Calculated properties

When Nb<sub>3</sub>ZrC<sub>4</sub> in R-3m, no. 166 is calculated with r2SCAN+rVV10, the average volume per atom is 11.6 Å³/atom.
When Bi<sub>2</sub>La<sub>4</sub>O in I4/mmm, no. 139 is calculated with r²SCAN, the average volume per atom is 30.2 Å³/atom.
We ran r2SCAN+rVV10 on AuRb<sub>4</sub>I<sub>3</sub> in Cmmm, no. 65 and found that its average volume per atom is 46.7 Å³/atom.
When ZrHfS<sub>6</sub> in Pm, no. 6 is calculated with r2SCAN+rVV10, the average volume per atom is 20.7 Å³/atom.
When AgSi<sub>23</sub>O<sub>48</sub> in P1, no. 1 is calculated with r²SCAN, the average volume per atom is 23.5 Å³/atom.
We ran r²SCAN on NaBa2InO4 in P4/mmm and found that its average volume per atom is 19.5 Å³/atom.
When MgCdPo2 in R3m is calculated with r²SCAN, the average volume per atom is 37.6 Å³/atom.
When Nb<sub>4</sub>PdSr<sub>23</sub>O<sub>32</sub> in Cm, no. 8 is calculated with r²SCAN, the average volume per atom is 17.4 Å³/atom.
We ran r²SCAN on ZnRhTi in P-3m1, no. 164 and found that its average volume per atom is 14.2 Å³/atom.
Measurements on PbO2 (P42/mnm) find a volume of 13.88 Å³/atom (diffraction). When PbO<sub>2</sub> (lead(IV) oxide) in Pnma, no. 62 is calculated with r²SCAN, the average volume per atom is 13.3 Å³/atom.
When KBaAsO4 in Pnma is calculated with r²SCAN, the average volume per atom is 16.9 Å³/atom.
Experiment gives HfRbF5 (P21/c) a volume of 14.90 Å³/atom (diffraction). We ran r²SCAN on HfRbF<sub>5</sub> in Cmce, no. 64 and found that its average volume per atom is 14.9 Å³/atom.
We ran r²SCAN on Ni<sub>3</sub>Sc<sub>2</sub>P<sub>4</sub> in Cmce, no. 64 and found that its average volume per atom is 13.4 Å³/atom.
When InLaSr in P6<sub>3</sub>/mmc, no. 194 is calculated with r²SCAN, the average volume per atom is 34.7 Å³/atom.
We ran HSE06+D3 on AlCdCuTe<sub>3</sub> in Cm, no. 8 and found that its average volume per atom is 28.5 Å³/atom.
We ran r2SCAN+rVV10 on ScSeO<sub>3</sub>Cl in Pnma, no. 62 and found that its average volume per atom is 15.9 Å³/atom.